First-principles data

When SrFe₂P₄O₁₄ (P-1) ((001)-plane biaxial strain: +3%) is calculated with DFT-PBEsol (remark: not the ground state), the atomic volume is 12.7 Å^3/atom. When unstrained SrFe2P4O14 (P-1) is measured, the volume is 12.15 Å³/atom (298 K, diffraction).
We ran PBEsol+D3(BJ) on CuAu-ordered Ga2AsSb (P-4m2) and found that its atomic volume is 25.0 Å^3/atom.
We ran PET-MAD-S 1.6 (machine-learned potential) on SrCa₃Hg₂Sn₂ (P-4m2) (ε_[001] = -1.5%, uniaxial) and found that its atomic volume is 28.7 Å^3/atom.
We ran DFT-PBE on Cd₅ZnS₆ (C2/m) and found that its atomic volume is 20.5 Å^3/atom.
We ran PET-OMat-S (machine-learned potential) on TaNbMo₂C₂ (P3m1) (ordering with P3m1 symmetry, 10% of pairs unlike) and found that its atomic volume is 13.3 Å^3/atom.
We ran DFT-r2SCAN on Ru (Im-3m) and found that its atomic volume is 14.0 Å^3/atom. In experiments on Ru (P63/mmc), the volume is 13.55 Å³/atom (diffraction).
When K₅NaSe₃ (P-62m) (pressure: 1.5 GPa) is calculated with WC, the atomic volume is 32.1 Å^3/atom.
When Ga₂InP₂As (Imm2) (ε_[100] = -2.4%, uniaxial) is calculated with DFT-PBEsol, the atomic volume is 22.3 Å^3/atom.
When Pb₂ZrTiO₆ (Pmm2) is calculated with DFT-PBE, the atomic volume is 14.3 Å^3/atom.
We ran DFT-PBEsol on CsGaOSe (Pmm2) (pressure: 1.5 GPa) and found that its atomic volume is 24.1 Å^3/atom.
When HfPtS₄ (P2/m) ((100)-plane biaxial strain: +2%) is calculated with PET-OMAD-S+D3(BJ) (machine-learned potential), the atomic volume is 18.7 Å^3/atom.
When WReS3Se (P3m1) is calculated with DFT (LDA), the atomic volume is 17.3 Å^3/atom.
We ran PET-OMAD-S (machine-learned potential) on NaAgCl₂ (R-3m) and found that its atomic volume is 21.1 Å^3/atom.
We ran PET-MAD-S 1.6 (machine-learned potential) on Ni₂Cu₃ (C2/m) and found that its atomic volume is 10.9 Å^3/atom.
We ran PW91 on zinc-blende SiGe (F-43m) and found that its atomic volume is 21.9 Å^3/atom.
When Pd₂NiSi₆ (Immm) is calculated with optB88-vdW, the atomic volume is 15.6 Å^3/atom.
When GaSn (P6₃/mmc) is calculated with DFT (LDA), the atomic volume is 23.0 Å^3/atom.
We ran PBE+D3(BJ) on Ta2NbSe2Te4 (Cm) (-1.5% uniaxial strain along [001]) and found that its atomic volume is 23.3 Å^3/atom.
When SnO2 (P63mc) is calculated with PBE+D3(BJ), the atomic volume is 13.3 Å^3/atom. In experiments on SnO2 (P42/mnm), the volume is 11.92 Å³/atom (diffraction).
We ran MACE-MPA-0 (machine-learned potential) on CrP (P63/mmc) and found that its atomic volume is 12.4 Å^3/atom. Experimentally, CrP (Pnma) has a volume of 12.47 Å³/atom (diffraction).
We ran DFT-PBEsol on MgCd₂Mn₃Te₆ (P4/mmm) (pressure: 1 GPa) and found that its atomic volume is 24.3 Å^3/atom.
We ran DFT-PBE on Sr3NbHf2O9 (P4/mmm) and found that its atomic volume is 13.9 Å^3/atom.
We ran DFT (LDA) on 3R graphite (C) (C2/m before relaxation) and found that its atomic volume is 8.7 Å^3/atom. Experiment gives it a volume of 8.74 Å³/atom (diffraction).
We ran DFT-PBEsol on WSiC₂ (Cm) and found that its atomic volume is 11.5 Å^3/atom.